Calculated properties

Crystal & Space group & Case & Functional & Remark & Result & observed \\
\hline
K$_{3}$RbGe$_{2}$As$_{4}$ & Cm & [100] axis strained uniaxially by -1% & r2SCAN meta-GGA & without LO-TO splitting & highest zone-center phonon frequency 272 cm-1 & - \\
MgCd$_{3}$S$_{3}$Te & Pmn2$_{1}$ & - & r2SCAN+D4 & - & volume 27 Å³/atom & - \\
cesium potassium gold fluoride Cs$_{2}$KAuF$_{6}$ & Fm$\bar{3}$m & - & HSEsol & doubtful: a missing or small moment may come from starting with too little spin, or none & lowest optical phonon at the zone centre (negative if imaginary) -2330 cm⁻¹ & - \\
lithium hafnium tungsten oxide Li$_{2}$HfWO$_{6}$ & R$\bar{3}$ & - & HSE06 hybrid DFT & - & elastic constant C13 106.9 GPa; elastic constant C33 262.1 GPa; elastic constant C44 113.1 GPa; Poisson's ratio (Hill average) 0.232; longitudinal speed of sound in a polycrystal 6.150 km/s; transverse speed of sound in a polycrystal 3.635 km/s & - \\
barium silver phosphide Ba$_{2}$AgP & R$\bar{3}$m & - & DFT (PBEsol) & doubtful & mean electronic relative permittivity 11.15; long-wavelength refractive index (mean over directions) 3.339 & - \\
Hf-V-Mo compound Hf$_{2}$VMo$_{2}$ & R$\bar{3}$m & [11$\bar{2}$0] axis strained uniaxially by +1.2% & PET-OMAD-S (machine-learned potential) & - & energy relative to the unstrained cell 0.565 meV/atom; uniaxial stress, positive in tension 0.940 GPa & - \\
cesium gold carbide CsAuC$_{2}$ & P4$_{2}$/mmc & - & r2SCAN-L & - & mean electron effective mass 0.38 m_e & - \\
WInO4 & Cmmm & +1% biaxial strain in the (001) plane & vdW-DF-cx & - & volume 12 Å³/atom & - \\
yttrium indium nitride Y$_{5}$InN$_{6}$ & P2/m & - & DFT (PBEsol) & - & hole mass (harmonic mean over directions) 0.395 m_e; shear modulus (Hill average) 110.1 GPa; Young's modulus (Hill average) 271.6 GPa; highest zone-centre vibration of the computed cell 565.3 cm⁻¹; Poisson's ratio (Hill average) 0.234; longitudinal speed of sound in a polycrystal 7.069 km/s & - \\
niobium chromium carbide NbCr$_{2}$C$_{2}$ & R$\bar{3}$m & [1$\bar{1}$00] axis strained uniaxially by +0.75% & SevenNet-l3i5 (machine-learned potential) & without LO-TO splitting & highest zone-center phonon frequency 687 cm-1 & - \\
barium lutetium oxide Ba$_{3}$Lu$_{4}$O$_{9}$ & R3 & applied [1$\bar{1}$00]–[0001] shear of +1.5% & HISS+SOC & - & theoretical band gap 5.7 eV & unstrained Ba3Lu4O9 (R3): band gap 5.64 eV (powder, diffuse reflectance) \\
tin cadmium telluride Sn$_{4}$CdTe$_{5}$ & I4 & in the unit cell of Sn$_{4}$GeTe$_{5}$ & HISS & - & density of states within about 0.2 eV of the Fermi level 0.065 states/eV per atom & - \\
cesium rubidium tin oxide CsRbSn$_{2}$O$_{3}$ & R$\bar{3}$m & - & DFT-LDA & - & hole mass (harmonic mean over directions) 0.218 m_e; shear modulus (Hill average) 23.18 GPa; Young's modulus (Hill average) 55.28 GPa; elastic constant C11 89.01 GPa; elastic constant C12 26.13 GPa & - \\
thallium aluminum gallium sulfide Tl$_{2}$AlGaS$_{4}$ & I$\bar{4}$2m & - & rMS-RPBEl & - & formation energy -0.7 eV/atom & - \\
hafnium vanadium oxide HfV$_{2}$O & Cmmm & - & AM05 & - & volume 13 Å³/atom & - \\
GeSiC & P3m1 & at 3 GPa & r2SCAN meta-GGA & - & lattice constant a 3.318 Å; lattice constant c 8.629 Å; density 4.550 g/cm³; mean distance to the nearest neighbour 1.955 Å; shortest distance from Ge to its first shell of neighbours 1.965 Å; longest distance from Ge to its first shell of neighbours 2.025 Å & - \\
calcium tin fluoride CaSnF$_{6}$ & Fm$\bar{3}$m & under 4 GPa & r2SCAN meta-GGA & - & lattice constant a 8.272 Å; density 3.201 g/cm³; mean distance to the nearest neighbour 1.980 Å; mean distance from the Sn site to its 6 nearest neighbours 1.950 Å & - \\
titanium iridium phosphide TiIr$_{5}$P & P4/mmm & in the unit cell of TiPt$_{5}$P & mBEEF & - & density of states within about 0.2 eV of the Fermi level 0.539 states/eV per atom & - \\
Hg3ZnS4 & I-42m & - & r2SCAN meta-GGA & - & formation energy -0.4 eV/atom & - \\
indium tantalum oxide InTaO$_{4}$ & P2$_{1}$/c & - & DFT (PBEsol) & - & mean electronic relative permittivity 5.144; long-wavelength refractive index (mean over directions) 2.268 & - \\
LaSc2NC2 & P-3m1 & on the lattice of LaSc2NO2 & HISS & without LO-TO splitting & highest zone-center phonon frequency 632 cm-1 & - \\
calcium zirconium chloride CaZrCl$_{6}$ & Fm$\bar{3}$m & - & HSE06 hybrid DFT & - & theoretical band gap 4.6 eV & - \\
N & P$\bar{1}$ & - & DFT-LDA & doubtful: the differences between the cells may be largely numerical noise or rounding; without LO-TO splitting & highest zone-center phonon frequency 2461 cm-1 & N2 (Pa-3): highest zone-centre phonon 2328 cm⁻¹ (Raman) \\
Ca-Y-Mg compound Ca$_{2}$YMg$_{3}$ & P4/mmm & - & PET-MAD-S 1.6 (machine-learned potential) & - & elastic constant C44 28.06 GPa; Poisson's ratio (Hill average) 0.264 & - \\